Compound, Symmetry, Theory, Remark, Volume [Å³ per atom], measured
Nb3Ru, Fm-3m, OFR2, -, 16.4, -
tungstia, "P4̄2₁m, #113", PET-OMat-S (machine-learned potential), doubtful, 14.4, WO3 (P21/c): volume 13.22 Å³/atom (diffraction)